Within MS1, In2Ga2P3Sb in Cmm2 is found to have a cell volume per atom of 25.3 Å³ per atom.

Within DFT (LDA), C2GePb3 in Imm2 is found to have a cell volume per atom of 20.6 Å³ per atom.

MnO3Pb in R-3 was studied in hybrid DFT (HSE06) (remark: doubtful: it relaxed to a cell whose proportions differ from the given one's by over 8%), where its cell volume per atom equals 17.5 Å³ per atom.

Within DFT (r2SCAN), NiGe (nickel germanide) in P4/nmm (ε_biax = -3% in the (110) plane) is found to have a cell volume per atom of 12.4 Å³ per atom. Experiment gives unstrained NiGe (Pnma) a volume of 13.40 Å³/atom (diffraction).